Cd2ZnCl6 [C2/m]; HSE06@PBE; calculated minimum direct band gap 5.091 eV
MgCdAsCl [P3m1], (11-20) surface, 6.6 Å film; PBEsol+D3; calculated minimum direct band gap 0.675 eV
HfSiO4 [Cmmm], (010) surface, 16.3-Å-thick slab; PBEsol; calculated minimum direct band gap 1.351 eV
CaCd2C3N6 [C2/m]; PBE0@PBE; calculated minimum direct band gap 4.778 eV
GaAlP2, (11-20) film, about 8 Å thick ({110} on the underlying cubic axes); HSE06@PBE; calculated minimum direct band gap 2.426 eV
orthorhombic GeS [Pnma], free-standing 2D crystal, 2-layer stack; GLLB-SC; calculated minimum direct band gap 2.603 eV; vs lab value: bulk GeS (Pnma): smallest direct gap = 1.59 eV (single crystal, 295 K, photoreflectance)
ilmenite-type KSbO3; HSE06@PBE; calculated minimum direct band gap 4.433 eV
wurtzite InN [P63mc], (10-10) surface, 6.1 Å film; HSEsol; calculated minimum direct band gap 1.338 eV; vs lab value: bulk InN (wurtzite, P63mc): band gap = 0.7 eV (298 K, approximate)
wurtzite AlP [P63mc], (11-20) surface, 11.7-Å-thick slab; r²SCAN; calculated minimum direct band gap 2.202 eV; vs lab value: bulk AlP (zincblende, F-43m): smallest direct gap = 3.62 eV (298 K)
CaH2O2 [P-3m1], free-standing 2D crystal, 3-layer stack; revPBE+D3(BJ); calculated minimum direct band gap 3.723 eV
rutile SnO2 [P42/mnm], (001) surface, 4.8 Å film; PBE0@PBE; calculated minimum direct band gap 3.048 eV; vs lab value: SnO2 (P42/mnm): band gap = 3.6 eV (n-type)
MgCl2 [Pmma], free-standing 2D crystal, 1-layer slab; HSE06; calculated minimum direct band gap 6.066 eV; vs lab value: bulk MgCl2 (R-3m): band gap = 7.5 eV (estimated from Cl K X-ray emission and absorption spectra)
ordered Ge0.5Si0.5O2 [P21], (100) surface, 4.3-Å-thick slab; r²SCAN; calculated minimum direct band gap 5.081 eV
BiSeI [Pnma], (010) surface, 6.3-Å-thick slab; HSE06@PBE; calculated minimum direct band gap 2.224 eV; vs lab value: BiSeI (Pnma): smallest direct gap = 1.39 eV (film, room-temperature photoluminescence peak)
Sb2SSeTe [R3m], free-standing 2D crystal, 2-layer stack; HSE06@PBE; calculated minimum direct band gap 0.683 eV
AuCu3OS [R3m]; HSE06; calculated minimum direct band gap 2.471 eV
MgZnO2 [P3m1], (11-20) surface, 8.2 Å film; HSE06@PBE; calculated minimum direct band gap 3.905 eV; vs lab value: MgZnO2 (alloy, P63mc): band gap = 4.5 eV (film)
ordered Ge0.25Si0.75O2 [Immm], (001) surface, 9.2-Å-thick slab; PBE; calculated minimum direct band gap 2.145 eV
KNaTe [Pnma], (001) surface, 13.9-Å-thick slab; r²SCAN; calculated minimum direct band gap 2.381 eV
rutile (TiO2), (110) surface, 6.5-Å-thick slab; PBE0+D3(BJ)-ATM; calculated minimum direct band gap 4.793 eV; vs lab value: bulk TiO2 (rutile, P42/mnm): smallest direct gap = 3.2 eV
rutile GeO2, (100) surface, 13.3-Å-thick slab; PBEsol; calculated minimum direct band gap 1.973 eV; vs lab value: bulk GeO2 (rutile, P42/mnm): band gap = 4.68 eV
Al6P3Sb2As [C2], (100) surface, 18.4-Å-thick slab; GLLB-SC; calculated minimum direct band gap 1.599 eV
CsGaS2-mC16 [C2/c], (001) surface, 11.1-Å-thick slab; PBE; calculated minimum direct band gap 2.648 eV
Na3As-type Na3Sb, (10-11) surface, 8.3-Å-thick slab; PBEsol; calculated minimum direct band gap 0.324 eV; vs lab value: Na3Sb (hexagonal, Na3As type, P63/mmc): band gap = 1.1 eV (n-type)
rock-salt LiBr [Fm-3m], (001) surface, 10.8 Å film; HSE06@PBE; calculated minimum direct band gap 6.111 eV; vs lab value: bulk LiBr (Fm-3m): band gap = 7.6 eV
RbSrCO3F, film, in (11-20) orientation,, ≈8 Å thick, O → Se substitution at the outermost O sites; LDA; calculated minimum direct band gap 2.568 eV
GaAlO3 [Cc], (010) surface, 11.2-Å-thick slab; PBE; calculated minimum direct band gap 3.144 eV; vs lab value: GaAlO3 (alloy, R-3c): band gap = 6.45 eV (film, XPS energy-loss onset)
HfPt2S6 [P-31m], sheet, 1 layer; HSE06@PBE; calculated minimum direct band gap 2.504 eV
CdZn2SSe2 [P3m1], (11-20) surface, 10.1-Å-thick slab; PBE+D3(BJ); calculated minimum direct band gap 1.743 eV
MoTeSe [C2/m]; HSE06@PBE; calculated minimum direct band gap 1.456 eV
LiSbSe2 [P21/m]; HSE06@PBE (remark: doubtful: the step to a band edge, which was taken from another method's bands, may not hold here); calculated minimum direct band gap 0.411 eV
ordered InSe0.5S0.5 [P63mc]; optB88-vdW; calculated minimum direct band gap 0.496 eV